Calculated properties

* TaNi2Cu [I-4m2]: HSE12s N(E) within ~0.2 eV of E_F 0.833 states/eV per atom, average v_F 2.305 10⁵ m/s
* Pb₃STe₃Zn [Amm2, no. 38]: DFT-HSE06 calculated lowest direct bandgap 1.230 eV
* Rb₂SSb₂SeTe₂ [P1, no. 1]: DFT-PBEsol ΔE_f -0.56 eV atom⁻¹
* 1T-hafnium(IV) sulfide [P3̄m1, no. 164], +1.2% strain applied along the [11̄00] axis: r²SCAN+D3(BJ) energy relative to the unstrained structure 1.367 meV/atom, σ (uniaxial, tension positive) 1.737 GPa
* KCdP [P63/mmc]: DFT-r2SCAN ΔE_f -0.47 eV atom⁻¹
* D03 Fe₃Ge, +2.4% strain applied along the [111] axis: optB88-vdW N(E) within ~0.2 eV of E_F 0.816 states/eV per atom, average v_F 2.661 10⁵ m/s, DOS spin polarization near E_F -22.67 %, largest on-site spin moment 2.533 μB, energy relative to the unstrained structure 5.775 meV/atom, σ (uniaxial, tension positive) 6.369 GPa [measured: unstrained Fe3Ge (Pm-3m): ordered moment = 2.2 μB (for Fe, magnetization and Mossbauer spectroscopy)]
* AlIr₃Pb₂ [P4/mmm, no. 123]: r²SCAN-L ΔE_f 0.05 eV atom⁻¹
* ordered W₀.₈Mo₀.₂ [P1̄, no. 2]: vdW-DF2 N(E) within ~0.4 eV of E_F 0.572 states/eV per atom
* CdCu₂SSe₃Sn [Cm, no. 8]: DFT-PBEsol (remark: without LO-TO splitting) highest optical phonon frequency at Γ 305 1/cm
* AsNbPTa [Pmm2, no. 25], ε_biax = -3% in the (001) plane: DFT-r2SCAN V/N 16.2 Å³ per atom
* InNiRuZr [F4̄3m, no. 216]: DFT-r2SCAN N(E) within ~0.2 eV of E_F 0.727 states/eV per atom, average v_F 3.654 10⁵ m/s, direction-averaged Drude plasma frequency 4.376 eV, direction-averaged ρλ 10.19 10⁻¹⁶ Ω m²
* AsCu₃S₄ [I4̄2m, no. 121]: DFT-r2SCAN lowest zone-center optical phonon frequency (negative if imaginary) 75.05 1/cm, direction-averaged lattice contribution to the thermal conductivity at 300 K 5.038 W m⁻¹ K⁻¹, phonon thermal conductivity perpendicular to the c-axis at 300 K 5.173 W m⁻¹ K⁻¹, c-axis lattice thermal conductivity at 300 K 4.767 W m⁻¹ K⁻¹, orientation-averaged phonon thermal conductivity at 300 K for isotopically pure material 5.067 W m⁻¹ K⁻¹ [measured: AsCu3S4 (Pmn21): thermal conductivity = 3.02 W/(m K) (300 K); AsCu3S4 (phase not stated): thermal conductivity = 3.02 W/(m K) (300 K), thermal conductivity = 3.01 W/(m K) (298 K)]
* Sc₃TiZn₄ [P4/mmm, no. 123]: AM05 N(E) within ~0.2 eV of E_F 0.979 states/eV per atom
* AsNaSe₃ [C2/m, no. 12]: PET-OMat-S (machine-learned potential) (remark: doubtful: it relaxed to a cell whose proportions differ from the given one's by over 8%) V/N 29.3 Å³ per atom
* Ag₂CaZn₂ [I4/mmm, no. 139]: DFT (LDA) N(E) within ~0.2 eV of E_F 0.442 states/eV per atom
* Al₇P₄Sb₃ [R3m, no. 160]: DFT-PBEsol lowest zone-center optical phonon frequency (negative if imaginary) 33.95 1/cm
* AlAs₄GaInV [Pm, no. 6], +0.8% strain applied along the [100] axis: DFT-PBEsol largest on-site spin moment 1.770 μB, energy relative to the unstrained structure 0.324 meV/atom, σ (uniaxial, tension positive) 0.532 GPa
* AlGa₃Ge₄Pt₄ [P4̄3m, no. 215]: r²SCAN+SOC ΔE_f -0.53 eV atom⁻¹
* A-type yttrium sesquioxide [P3̄m1, no. 164], shear strain of +5.4% between the [0001] and [112̄0] directions: r²SCAN+D3(BJ) energy relative to the unstrained structure 11.22 meV/atom, shear stress τ 4.953 GPa
* Mg₃Pd₆Sc₂Zr [Immm, no. 71]: PET-OMAD-S (machine-learned potential) lowest zone-center optical phonon frequency (negative if imaginary) 58.60 1/cm
* CuInSn₂ [P4/mmm, no. 123]: DFT-r2SCAN (remark: doubtful) average v_F 11.04 10⁵ m/s
* BiCsF₆Rb₂ [R3, no. 146], ε_biax = +0.5% in the (0001) plane: DFT-HSE06 calculated bandgap 6.20 eV
* AlB2-type manganese diboride [P6/mmm, no. 191]: DFT (LDA) N(E) within ~0.4 eV of E_F 0.353 states/eV per atom, largest on-site spin moment 1.885 μB [measured: ordered moment = 2.6 μB (powder, for Mn, neutron diffraction)]
* Rh2Cl2I3Br [P1]: HSE06+D3 ω_max(Γ) of the simulation cell 299.3 1/cm, enthalpy of mixing ΔH_mix from the C2/m end members RhClI₂ and RhClBr₂ 2.759 meV/atom
* VNb2C2 [Immm]: DFT-HSE06 V/N 11.9 Å³ per atom
* Li₂S₅Sr₂Th [C2/m, no. 12]: HISS+SOC average electron effective mass 0.53 m_0
* HgZnTe2 [R3m]: DFT-r2SCAN V/N 31.9 Å³ per atom
* Ta2Nb5 [I4/mmm]: PET-OMAD-S (machine-learned potential) (remark: without LO-TO splitting) highest optical phonon frequency at Γ 206 1/cm
* Al2Ga2GeAs2Se [C2]: DFT (LDA) reciprocal of the direction-averaged inverse hole effective mass 0.189 m_0
* In₂S₂Se [I4₁md, no. 109]: DFT-PBEsol arithmetic mean of the Voigt and Reuss shear moduli 10.60 GPa, Hill Young's modulus E_H 26.49 GPa, elastic tensor component C11 39.11 GPa, elastic tensor component C12 6.97 GPa, elastic tensor component C13 8.50 GPa, elastic tensor component C33 33.05 GPa
* Ba2SeTe [P4/mmm]: r²SCANh calculated bandgap 2.62 eV
* CoMoPt₂ [Cmcm, no. 63]: DFT-r2SCAN net magnetic moment μ 0.58 μ_B/atom